First-principles data

1. Ag1 Al1 Mo2 Ru4 (#166): PBEsol lowest optical phonon at the zone centre (negative if imaginary) 116.2 cm⁻¹, resistivity from phonons at 300 K (in the basal plane) 66.13 μΩ cm, resistivity from phonons at 300 K (along c) 43.84 μΩ cm, electron-phonon coupling constant λ 0.338, electrons' mean free path at 300 K 6.843 nm
2. Ca1 Cs2 S1 Se3 Zn2 (#8): PET-OMat-S (machine-learned potential) (remark: without LO-TO splitting) highest zone-center phonon frequency 242 cm-1
3. Al2TeS4 (C2/m), on the lattice of Ga2TeS4: rVV10 (remark: without LO-TO splitting) highest zone-center phonon frequency 514 cm-1
4. SnP (R3m): rVV10 lowest optical phonon at the zone centre (negative if imaginary) 42.38 cm⁻¹
5. Ba1 F6 Hf1 (#166): PBEsol mean electronic relative permittivity 2.470, long-wavelength refractive index (mean over directions) 1.571, birefringence (extraordinary less ordinary index) 0.032
6. TaTiWMo (F-43m): PBEsol (remark: without LO-TO splitting) highest zone-center phonon frequency 267 cm-1
7. AuCrO2 (P63/mmc): PBEsol (remark: not the ground state) formation energy -1.28 eV/atom
8. Cs1 K1 Na2 Te2 (#99): HSE06 formation energy -1.12 eV/atom
9. Al2 Ba1 Ir1 Rh1 (#119): PBEsol Poisson's ratio (Hill average) 0.266, longitudinal speed of sound in a polycrystal 4.045 km/s, transverse speed of sound in a polycrystal 2.284 km/s, elastic Debye temperature 278.0 K
10. Cr2 Mo1 Ru1 (#166): WC density of states within about 0.4 eV of the Fermi level 1.567 states/eV per atom
11. 3R-TaS2 (R3m), +2% biaxial strain in the (0001) plane: rev-vdW-DF2 (remark: without LO-TO splitting) highest zone-center phonon frequency 395 cm-1; vs experiment: unstrained TaS2 (2H, P63/mmc): highest zone-centre phonon = 400 cm⁻¹ (Raman spectroscopy)
12. Al1 N3 Sc2 (#71), under 5 GPa: r2SCAN volume 10.3 Å³/atom
13. Co3 Si1 (#194), biaxially strained by +3% in the (10-10) plane, cell otherwise fixed: LDA density of states within about 0.2 eV of the Fermi level 1.237 states/eV per atom, energy relative to the unstrained cell 34.54 meV/atom, mean in-plane stress, positive in tension 17.76 GPa
14. Hf1 In2 Zn1 (#119): PBEsol bulk modulus 92 GPa
15. Al1 Ga1 Sc6 Si4 (#12), biaxially strained by +0.8% in the (001) plane: PBEsol volume 18.5 Å³/atom
16. Mo1 Sn1 W1 (#139), biaxially strained by +1% in the (001) plane, cell otherwise fixed: WC density of states within about 0.2 eV of the Fermi level 0.366 states/eV per atom